Calculated properties

BiC₂O₄F (space group C2/m) by DFT (r2SCAN) -> high-frequency dielectric constant 3.17, lowest optical phonon frequency at Γ 74 1/cm, top of the phonon spectrum at Γ with the LO–TO correction applied 1738 1/cm
SbAsO₄ (space group P2₁/m) by an optimally tuned hybrid (PBE-based) -> tuned short-range exact-exchange admixture 27.9 %, position variance ⟨r²⟩ − ⟨r⟩² of the tuning Wannier function 0.98 Å²
thallium yttrium oxide (TlYO) (space group P3̄m1) by a learned potential, which relaxed it where DFT didn't -> average atomic volume at the MLIP-relaxed geometry 20.70 Å3/atom, MLIP formation energy of the MLIP-relaxed structure -2.183 eV/atom, E_hull (ML potential only, no DFT relaxation) 200 meV atom⁻¹
lithium platinum hydride (Li₂PtH₂) (space group Immm) by DFT (r2SCAN) -> r2SCAN electron-phonon resistivity at 300 K in the lowest-resistivity direction 2.66 uOhm cm, maximum-to-minimum directional resistivity ratio from the r²SCAN functional 42.35, phonon-limited resistivity at 77 K from the Ziman formula (r2SCAN) 0.71 uOhm cm, phonon-limited temperature coefficient of resistivity α (r2SCAN, 300 K) 0.45 % per K, Drude relaxation time at 300 K 49.6 fs, ħω_p (r²SCAN) 4.42 eV
intermetallic ErMg₃ (space group Pm3̄m) by PBEsol, quasi-harmonic to first order -> direction-averaged linear CTE at 300 K from PBEsol 17.1 ppm/°C, DFT-PBEsol average linear TEC in the range 300–1000 K 17.9 ppm/°C, PBEsol Grüneisen parameter γ at 300 K 1.29, isochoric thermal pressure coefficient at 300 K calculated with the PBEsol functional 2.13 MPa/K
lanthanum titanium nitride (La₃Ti₂N₆) (space group I4/mmm) by phonons alone in r²SCAN, at 300 K -> 300 K mean free path of conduction electrons 6.2 nm
Cs2GaReO6 (space group P-1) by DFT (r2SCAN) (remark: without LO-TO splitting) -> maximum zone-center phonon frequency (no LO-TO splitting) 1004 1/cm
Bi₂SnPo₂Te₂ (space group R3̄m) by r²SCAN, of the electrons alone, at long wavelengths -> birefringence 0.713, refractive index 6.487
intermetallic Zr₂ReTc₃ (space group Cmcm) by r²SCAN with the coupling to phonons -> r2SCAN Sommerfeld coefficient 24.42 mJ/(mol K²)
scandium hafnium iodide (ScHfI₆) (space group R3̄) by r²SCAN+rVV10 -> magnetization M 0.0 μB per atom
zavaritskite (BiOF) (space group P4/nmm) by r²SCAN+rVV10 -> pressure derivative of the average refractive index (dn/dP) 2.49 10⁻³ per GPa, highest photoelastic stress coefficient 8.22 per TPa, highest AO figure of merit for longitudinal acoustic waves 9.35 10⁻¹⁵ s³/kg, largest Brillouin scattering figure of merit n⁷p²/ρv 67.0 10⁻⁹ m² s/kg
LiRuAs (space group P4/nmm) by DFT-PBE -> formation enthalpy -0.5 eV/atom
ThC2 (space group P42/mmc) by DFT (r2SCAN) -> ω_max(Γ) without LO-TO splitting 1528 1/cm, lowest optical phonon frequency -483 1/cm
TaLiSi₂O₇ (space group P2₁) by DD-r²SCANH with spin-orbit coupling -> minimum direct energy gap less the fundamental gap with the dielectric-dependent hybrid DD-r²SCANH 0.06 eV
Ti₂BC (space group P3̄m1) by PBEsol, fully quasi-harmonic -> average linear CTE at 300 K from full quasi-harmonic PBEsol calculations 5.0 ppm/°C
Ti7Rh9 (space group C2/m) by DFT (r2SCAN) -> spin polarization of the current (negative for minority spin) 0.0 %, lowest intraband plasma frequency over all polarization directions 2.29 eV, intraband plasma frequency maximised over crystal directions 2.48 eV, ρλ figure of merit 22.1 10⁻¹⁶ Ω m², resistivity–mean free path product along the most favorable axis 21.1 10⁻¹⁶ Ω m², ρ × λ (worst-case axis) 23.6 10⁻¹⁶ Ω m²
CaRhBN (space group P4/nmm) by DFT (r2SCAN) -> magnetization M 0.0 μB per atom
Y2PSe (space group P4/mmm) by DFT (r2SCAN) -> r2SCAN electron-phonon resistivity at 300 K in the lowest-resistivity direction 16.86 uOhm cm, maximum-to-minimum directional resistivity ratio from the r²SCAN functional 1.04, phonon-limited resistivity at 77 K from the Ziman formula (r2SCAN) 2.49 uOhm cm, phonon-limited temperature coefficient of resistivity α (r2SCAN, 300 K) 0.367 % per K, r2SCAN Drude scattering time τ at 300 K 11.3 fs, ħω_p (r²SCAN) 5.00 eV
InYSb₂O₈ (space group P3̄1m) by hybrid DFT (HSE06) -> cell volume per atom 13 Å3/atom
SrCu2P4 (space group I4/mmm) by DFT (r2SCAN) -> formation enthalpy -0.5 eV/atom
scandium hafnium zirconium nitride (ScHf₂ZrN₄) (space group P4/mmm) by DFT (r2SCAN) -> spin polarization of the current (negative for minority spin) 0.0 %
ZnHfN2 (space group P3m1) by hybrid DFT (HSE06) -> theoretical direct gap Eg^dir 3.73 eV
NbON (space group Pca2₁) by DD-r²SCANH with spin-orbit coupling -> theoretical Eg 2.4 eV [expt.: NbON (P21/c): optical gap = 2.1 eV (at an unstated temperature, on a film)]
intermetallic LuZn₃ (space group Pnma) by r²SCAN, from the Fermi surface -> mean free-carrier plasma frequency ωpl 4.13 eV
LiHfNSe (space group Pmmn) by hybrid DFT (HSE06) -> theoretical Eg 2.6 eV
Rb2CrCl6 (space group I4/mmm) by r²SCAN+rVV10 -> D_calc 3.11 g/cm^3, energy above the convex hull of competing phases 28 meV atom⁻¹, atomisation energy per atom 3.27 eV/atom
BaH(BH4) (space group P63mc) by r²SCAN, static, by perturbation theory -> powder d_eff in the static limit 1.46 pm/V, zero-frequency NLO coefficient d for co-polarized fields, maximized over direction 3.57 pm/V
BaPt3Ge (space group P4mm) by DFT (r2SCAN) -> formation enthalpy -0.8 eV/atom
yttrium cobalt silicide (YCo₂Si₂) (space group I4/mmm) by DFT-PBEsol -> phonon contribution to the resistivity at T = 300 K along the best-conducting axis 9.78 uOhm cm, electrical resistivity anisotropy ratio (max/min) 1.79, electron-phonon resistivity at 77 K in the Ziman approximation 1.45 uOhm cm, phonon-limited (1/ρ)(dρ/dT) at T = 300 K 0.40 % per K, Drude relaxation time at 300 K 22.3 fs, Drude plasma frequency ωp from PBEsol 3.98 eV
lithium cadmium phosphide (LiCdP) (space group Pnma) by hybrid DFT (HSE06) -> cell volume per atom 19 Å3/atom
sodium gallium nitride (Na₄Ga₇N₆) (space group P3m1) by DFT (r2SCAN) -> magnetization M 0.0 μB per atom
chromium chloride (CrCl₃) (space group P6₃/mcm) by r²SCAN+rVV10 -> electron band mass 3.82 m_e